* tetradymite-type Sb₂SeTe₂, +1.5% equibiaxial strain in (0001), other strain components zero: LDA (remark: without LO-TO splitting) highest optical phonon frequency at Γ 177 cm^-1; vs measured: unstrained Sb2SeTe2 (rhombohedral tetradymite-type, R-3m): highest zone-centre phonon = 168 cm⁻¹ (300 K, polarised micro-Raman)
* tetragonal ordered GaSb₀.₈As₀.₂ (space group I4̄m2, No. 119): PET-MAD-S 1.6 (machine-learned potential) (remark: without LO-TO splitting) highest optical phonon frequency at Γ 248 cm^-1
* WSeTe, sheet, -1% biaxial strain in its plane: PBEsol (remark: without LO-TO splitting) highest optical phonon frequency at Γ 286 cm^-1
* orthorhombic In₂GaP₂Sb (space group Imm2, No. 44): LDA (remark: without LO-TO splitting) highest optical phonon frequency at Γ 355 cm^-1
* trigonal NiRhCo₂ (space group P3m1, No. 156): SevenNet-l3i5 (machine-learned potential) (remark: without LO-TO splitting) highest optical phonon frequency at Γ 317 cm^-1
* orthorhombic Ge₂BiSb₃S₈ (space group C222, No. 21): PET-MAD-S 1.6 (machine-learned potential) (remark: without LO-TO splitting) highest optical phonon frequency at Γ 275 cm^-1
* orthorhombic ordered Zr₀.₂₅Ti₁.₇₅N (space group Amm2, No. 38), -1% [001] uniaxial strain: PBE (remark: without LO-TO splitting) highest optical phonon frequency at Γ 628 cm^-1
* cubic ordered Ba₀.₅Sr₀.₅TiO₃ (space group Fm3̄m, No. 225): rigid-ion Morse (force field) (remark: without LO-TO splitting) highest optical phonon frequency at Γ 812 cm^-1
* Ba2OTe (space group R-3m): SevenNet-0 (machine-learned potential) (remark: without LO-TO splitting) highest optical phonon frequency at Γ 203 cm^-1
* trigonal Ti₃Fe₆Sn₂C (space group P3̄m1, No. 164): SevenNet-l3i5 (machine-learned potential) (remark: without LO-TO splitting) highest optical phonon frequency at Γ 861 cm^-1
* monoclinic ordered CsCuCl₁.₅Br₁.₅ (space group Cm, No. 8): SevenNet-0+D3(BJ) (machine-learned potential) (remark: without LO-TO splitting) highest optical phonon frequency at Γ 222 cm^-1
* cubic GaBi (space group F4̄3m, No. 216), fixed GaSb cell: PBE (remark: without LO-TO splitting) highest optical phonon frequency at Γ 207 cm^-1
* hcp Ti: PBE (remark: without LO-TO splitting) highest optical phonon frequency at Γ 178 cm^-1
* sulvanite Cu3NbTe4 (space group P-43m): PBEsol (remark: without LO-TO splitting) highest optical phonon frequency at Γ 261 cm^-1
* tetragonal Pt₂CuAl₆ (space group I4/mmm, No. 139), biaxially strained by +0.75% in the (001) plane: PBE (remark: without LO-TO splitting) highest optical phonon frequency at Γ 294 cm^-1
* tetragonal SiS₂ (space group I4̄2d, No. 122), -4.5% [100] uniaxial strain: PBEsol (remark: without LO-TO splitting) highest optical phonon frequency at Γ 542 cm^-1; vs measured: unstrained SiS2 (bulk chain structure of edge-sharing tetrahedra, Ibam): highest zone-centre phonon = 630 cm⁻¹ (Raman)